Computed values

ordered PbS0.75Se0.25 (R-3m), neutral Se vacancy, 32-atom cell
functional: HSE06
remark: doubtful
net spin magnetisation per cell: 0.029 μ_B

B2 TaMo
functional: PET-MAD-S 1.6 (machine-learned potential)
B0: 183 GPa

Sn2Ge2SSe3 (R3m), neutral S-on-Sn antisite (next to 3 Se), 32-atom cell, from the pure elements
functional: PBEsol
remark: doubtful: it includes the strain energy of another functional's geometry
E_form: 1.88 eV

Cs4NCl (P-43m)
functional: PBEsol
lattice parameter a: 7.174 Å
volumetric mass density: 2.613 g/cm^3
⟨dNN⟩: 2.880 Å
Cl–neighbour distance averaged over the 4 closest atoms: 3.446 Å

silicon(IV) oxide, thin film exposing the (001) face, about 9 Å thick, with S for the outermost O
functional: r2SCAN
computed Eg (direct): 3.453 eV

ZrNCl (R-3m), sheet, 1 layer
functional: HSE06
computed band gap: 2.90 eV
measured: bulk ZrNCl (R-3m): band gap = 3.0 eV

CaFe2Si4O12 (C2), F dopant on an O site (site 5 of 6), 1 in 24
functional: PBEsol
remark: not the ground state
net spin magnetisation per cell: 19 μ_B
highest spin magnetic moment among all atomic sites: 3.687 μ_B

ordered Ga0.5Al1.5S3 (Cm)
functional: PBEsol
volume per atom: 18.6 Å3/atom